Neutral S_i in NbWS2Se2 (P-6m2) (supercell of 24 atoms) was studied in optB88-vdW (remark: doubtful: the cells may differ in a second way, such as a distortion that only some of them made, so their differences needn't come from the stated change), where its density of states within about 0.4 eV of the Fermi level equals 0.171 states/eV per atom.

Mn_Ti in C14 Laves phase TiFe2 (25% Mn substitution) was studied in SCAN (remark: doubtful), where its density of states within about 0.4 eV of the Fermi level equals 0.566 states/eV per atom, its spin polarisation near the Fermi level equals -11.13 %, its net spin moment of the cell equals 18.27 μB and its largest spin moment on one atom equals 3.617 μB.

Within revTPSS, Sn_In in InBSb2 (P-4m2) (sublattice concentration 1/8) is found to have a density of states within about 0.4 eV of the Fermi level of 0.199 states/eV per atom.

TaNb2CN2 (Immm) was studied in PBE, where its density of states within about 0.4 eV of the Fermi level equals 0.435 states/eV per atom.

Mn3Pd3Si2Ge (P-6) was studied in LDA, where its density of states within about 0.4 eV of the Fermi level equals 0.530 states/eV per atom, its spin polarisation near the Fermi level equals -48.72 % and its largest spin moment on one atom equals 2.983 μB.

Within PBEsol, a two-dimensional structure of TaVSn2S8 is found to have a density of states within about 0.4 eV of the Fermi level of 0.343 states/eV per atom, a spin polarisation near the Fermi level of 50.36 %, a largest spin moment on one atom of 1.139 μB and an energy of mixing from VSnS4 and TaSnS4 as such sheets of -11.83 meV/atom.

O3-NaTiO2 was studied in PW91, where its density of states within about 0.4 eV of the Fermi level equals 0.461 states/eV per atom, its spin polarisation near the Fermi level equals 28.97 % and its largest spin moment on one atom equals 0.520 μB.

A (11-20) slab of NiAs-type NiTe (P63/mmc) (7.9 Å thick) was studied in PBE, where its density of states within about 0.4 eV of the Fermi level equals 0.687 states/eV per atom.

Within optB88-vdW, fcc Co is found to have a density of states within about 0.4 eV of the Fermi level of 1.196 states/eV per atom, a spin polarisation near the Fermi level of -59.16 %, a largest spin moment on one atom of 1.608 μB, a Drude plasma energy (mean over directions) of 7.441 eV and a resistivity times mean free path, ρλ (mean over directions) of 4.471 10⁻¹⁶ Ω m². Experiment gives Co (P63/mmc) a plasma energy of 3.97 eV (Drude fit by eye to infrared optical constants) and a product of resistivity and mean free path of 12.2 10⁻¹⁶ Ω m² (film, by Fuchs' model, Fuchs-Sondheimer fit of resistivity against thickness). Experiment gives Co (cubic close-packed (fcc), nanocrystalline, Fm-3m) an ordered moment of 1.8 μB (film, 21.6 nm, for Co, 300 K, SQUID magnetometry).

Ti substituting for Zr in HfZrVN3 (P3m1) (1 in 4) was studied in PBEsol (remark: doubtful: the cells may differ in a second way, such as a distortion that only some of them made, so their differences needn't come from the stated change), where its density of states within about 0.4 eV of the Fermi level equals 0.449 states/eV per atom.

Within AM05, Cr_W in WSiC2 (R3m) (sublattice concentration 1/7) is found to have a density of states within about 0.4 eV of the Fermi level of 0.421 states/eV per atom, a spin polarisation near the Fermi level of 8.93 %, a net spin moment of the cell of 1.521 μB and a largest spin moment on one atom of 1.375 μB.

Cd substituting for Al in ScAl (R-3m) (under +4.5% of biaxial strain in the (111) plane, 1 in 16) was studied in r2SCAN, where its density of states within about 0.4 eV of the Fermi level equals 0.529 states/eV per atom.

Fe3CoNi4B4 (Amm2) was studied in vdW-DF-cx, where its density of states within about 0.4 eV of the Fermi level equals 0.853 states/eV per atom, its spin polarisation near the Fermi level equals -25.52 % and its largest spin moment on one atom equals 2.029 μB.

Within PBEsol, Ge-IV is found to have a density of states within about 0.4 eV of the Fermi level of 0.246 states/eV per atom.

Within TPSS, S_N (next to 2 Hf, 1 Ti and 3 Zr) in HfZr2TiN4 (P2/m) (sublattice concentration 1/16) is found to have a density of states within about 0.4 eV of the Fermi level of 0.356 states/eV per atom.

Within PBE, a vanadium-for-titanium substitution (site 3 of 3) in ZrTi3Si4 (Pm) (8.33% V substitution) is found to have a density of states within about 0.4 eV of the Fermi level of 0.434 states/eV per atom.

Within PBE, Cr2MoWN4 (Fmm2) (remark: doubtful) is found to have a density of states within about 0.4 eV of the Fermi level of 0.668 states/eV per atom and an energy of mixing from CrWN2 and CrMoN2 in the Pmm2 structure of -3.207 meV/atom.

Si_Ge in MgY2Ge2 (P4/mbm) (25% Si substitution) was studied in LDA, where its density of states within about 0.4 eV of the Fermi level equals 0.326 states/eV per atom.

SrNb3O6 (R3m) was studied in r2SCAN, where its density of states within about 0.4 eV of the Fermi level equals 0.413 states/eV per atom.

Within PBE, P_C in Nb3AlCN3 (Pmm2) (sublattice concentration 1/4) is found to have a density of states within about 0.4 eV of the Fermi level of 0.361 states/eV per atom.

Within PW91, TaNb3N4 (P-6m2) is found to have a density of states within about 0.4 eV of the Fermi level of 0.200 states/eV per atom.

Ga_Ge (4-fold site) in LaIrGe3 (I4mm) (6.67% Ga substitution) was studied in PBE, where its density of states within about 0.4 eV of the Fermi level equals 0.326 states/eV per atom.

Neutral Vac_Te (next to 2 Ga and 1 V) in GaVTe4 (P2/m) (supercell of 24 atoms) was studied in r2SCAN, where its density of states within about 0.4 eV of the Fermi level equals 0.405 states/eV per atom, its spin polarisation near the Fermi level equals -4.22 %, its net spin moment of the cell equals 0.109 μB and its largest spin moment on one atom equals 1.703 μB.

Within r2SCAN, neutral V_Ga in InGaNAs (R3m) (supercell of 28 atoms) is found to have a density of states within about 0.4 eV of the Fermi level of 0.152 states/eV per atom.

Within PBEsol, a neutral Al-on-Cu antisite (13-fold site) in Ag2Cu2Al (I4mm) (25-atom cell) is found to have a density of states within about 0.4 eV of the Fermi level of 0.263 states/eV per atom.

Neutral V_Zr in ZrTiWSi6 (P2) (supercell of 36 atoms) was studied in r2SCAN, where its density of states within about 0.4 eV of the Fermi level equals 0.318 states/eV per atom.

Within LAK, RuCoRh (P3m1) is found to have a density of states within about 0.4 eV of the Fermi level of 1.065 states/eV per atom, a spin polarisation near the Fermi level of -13.34 % and a largest spin moment on one atom of 2.067 μB.

Ga3AlN3P (P3m1) was studied in LAK, where its density of states within about 0.4 eV of the Fermi level equals 0.046 states/eV per atom.

Within PBE, neutral C_i in B1 ScS (supercell of 32 atoms) is found to have a density of states within about 0.4 eV of the Fermi level of 0.487 states/eV per atom.

Within PBEsol, AuIn2 (Fm-3m) is found to have a density of states within about 0.4 eV of the Fermi level of 0.340 states/eV per atom.

Within rev-vdW-DF2, Nb_Mo (site 2 of 2) in TiMo3S8 (P-6m2) (8.33% Nb substitution) is found to have a density of states within about 0.4 eV of the Fermi level of 0.233 states/eV per atom.

N_C (next to 6 Mo) in TaNbMo2C2 (P3m1) (25% N substitution) was studied in r2SCAN, where its density of states within about 0.4 eV of the Fermi level equals 0.451 states/eV per atom.